DFT results

## Cu5 F1 O4 (P21, #4)
DFT (r2SCAN) results
computed minimum vertical gap between the valence and conduction bands: 0.35 eV

## Fe4 Ge1 La1 Rh2 Si5 Y2 (Cmcm, #63)
DFT (r2SCAN) results
ΔH_f: -0.73 eV/atom

## N1 Te3 Y3 (Imm2, #44)
r2SCAN+rVV10 results
ΔH_f: -1.71 eV/atom

## F6 Ir1 K4 Mg2 O6 Ti1 (I4/mmm, #139), element: Ir
PBEsol+U+V results
average U value from linear response theory: 4.99 eV
average metal–ligand intersite Hubbard V from linear response: 1.39 eV
PBEsol+U+V d-orbital weight at the VBM: 18 %

## CsTaS4 (Cc)
hybrid DFT (HSE06) results
atomic volume: 30.6 Å3/atom

## Ge3SiO8 (P3221)
G0W0@r2SCAN results
offset of the lowest direct bandgap above the fundamental bandgap in one-shot GW before excitonic corrections: 0.06 eV

## TlInO2(OH)2 (Pm), (010) surface
r2SCAN+rVV10 results
surface energy γ: 1.19 J m⁻²

## bismuth vanadate (C2/c, #15)
DFT (r2SCAN) results
atomic volume: 12.3 Å3/atom
lab value: BiVO4 (Pbcn): volume 13.51 Å³/atom (diffraction)

## Cr6 Ru1 (Cmmm, #65)
DFT (r2SCAN) results
remark: the magnetic order is undecided
net spin moment: 0.30 μB/atom

## B2 Ge1 Mn5 (I4/mcm, #140)
DFT (r2SCAN) results
net spin moment: 1.33 μB/atom

## Ni3PdSb3 (R-3m)
r2SCAN+rVV10 results
atomic volume: 16.8 Å3/atom

## Cu2 La1 (I41/amd, #141)
DFT (r2SCAN) results
net spin moment: 0.00 μB/atom

## Al2 Be7 Co1 Fe2 (R-3m, #166), double counting: fixed, bands: r2scan, kelvin: 600
r2SCAN+DMFT at 600 K with a fixed double counting, paramagnetic results
paramagnetic DMFT band gap: 0.0 eV
max. long-lived local moment m_z (DMFT, PM phase): 0.68 μ_B
largest equal-time local moment ⟨m_z²⟩^(1/2) from dynamical mean-field theory (DMFT): 1.81 μ_B

## As1 Fe2 N1 (P4/mmm, #123)
DFT (r2SCAN) results
crystallographic density D_x: 6.42 g cm⁻³
energy above the convex hull of competing phases: 180 meV per atom
atomisation energy per atom: 4.20 eV/atom
DOS at E_F: 0.36 per eV per atom

## RuV2O7 (C2/c)
r2SCAN+rVV10 results
ΔH_f: -2.10 eV/atom

## Al1 In1 Se2 (I4/mcm, #140)
r2SCAN+rVV10 results
atomic volume: 25.4 Å3/atom